| compound | space group | system | method | remark | result | expt. |
|---|---|---|---|---|---|---|
| AuGd3In3Pt2 | P-62m | cell parameters taken from La3Pt2AuIn3 | PBEsol | - | DOS within ~0.2 eV of E_F 0.730 states/eV per atom; electron spin polarization in an energy window around E_F -12.85 %; maximum local spin moment 7.005 μB | - |
| BIn5P6 | C2/m | under 10 GPa pressure | PBEsol | - | DOS within ~0.4 eV of E_F 0.335 states/eV per atom | - |
| Co2Ni9As | P4/mmm | - | PET-OMat-S (machine-learned potential) | - | isotropic shear modulus μ (Hill approximation) 76.45 GPa; VRH-averaged elastic modulus E 201.8 GPa; c11 258.8 GPa; c12 152.2 GPa; c13 152.9 GPa; c33 248.8 GPa | - |
| C18H12ClN3O3 | P-1 | - | GW (G0W0@r²SCAN) | - | calculated smallest direct gap 3.986 eV | - |
| AgI3 | R-3m | - | r2SCAN | - | c11 23.90 GPa; c12 13.34 GPa; c13 20.21 GPa; c33 92.99 GPa; c44 -3.08 GPa | - |
| Be3Cd3SeTe5 | P3m1 | - | r2SCAN | - | conduction-band effective mass 0.18 m_e | - |
| CoFe | P-3m1 | - | HSE06 | - | formation energy from the elements -0.36 eV atom⁻¹ | - |
| NbPt | R-3m | - | r2SCAN | - | formation energy from the elements -0.37 eV atom⁻¹ | - |
| AsCsK2O4 | I-42m | under uniaxial strain of -0.5% in the [110] direction | MACE-MPA-0 (machine-learned potential) | - | cell volume per atom 21.3 Å^3/atom | - |
| AgCr2S4 | Fd-3m | noncoplanar tetrahedral spin state | AM05 | - | maximum local spin moment 2.634 μB; E − E(FM start) 116.4 meV per Cr atom | - |
| C5H13Cl3N2Mn | P21 | - | HSE06+D3 | - | maximum local spin moment 4.511 μB | - |
| Co4Ni5Ru | P3m1 | - | PET-OMat-S (machine-learned potential) | - | K_0 191 GPa | - |
| Ge4MnS5 | I4 | - | r2SCAN | not the ground state | maximum local spin moment 4.455 μB | - |
| Ba4Ge3Si | Cm | - | r2SCAN | - | formation energy from the elements -0.67 eV atom⁻¹ | - |
| Cr2HfMo3N6 | P3m1 | - | MACE-MPA-0 (machine-learned potential) | - | isotropic shear modulus μ (Hill approximation) 147.9 GPa; VRH-averaged elastic modulus E 386.2 GPa; c11 484.4 GPa; c12 200.4 GPa; c13 257.3 GPa; c33 621.4 GPa | - |
| SiTi5 | R32 | - | PBEsol+DMFT | - | calculated band gap 0.00 eV | - |
| CdHfO5Si | C2/c | - | PBEsol | - | cell volume per atom 12.6 Å^3/atom | - |
| Ag3As2Cs3 | R-3m | - | LDA | - | calculated band gap 1.38 eV | - |
| MgV2ZrO6 | R3 | spins alternating (0001) planes | TASK | doubtful: the run may have ended in a false, metastable or unconverged electronic or spin state | net magnetic moment μ 0.02 μB/atom | - |
| BrCa4IP2 | R-3m | - | PBEsol | - | conduction-band effective mass 0.44 m_e | - |
| LaCuSe2 | P63/mmc | - | AM05 | - | cell volume per atom 32.9 Å^3/atom | LaCuSe2 (P21/c): volume = 23.06 Å³/atom (diffraction) |
| BaGa3H3Ra2Si3 | R3 | - | LAK | - | conduction-band effective mass 0.40 m_e | - |
| Mo3AsP2 | R32 | R32 order with 58% unlike pairs | PET-MAD-S 1.6 (machine-learned potential) | - | cell volume per atom 15.0 Å^3/atom | - |
| vanadium digermanide (VGe2) | Pnma | - | r2SCAN | - | cell volume per atom 15.2 Å^3/atom | - |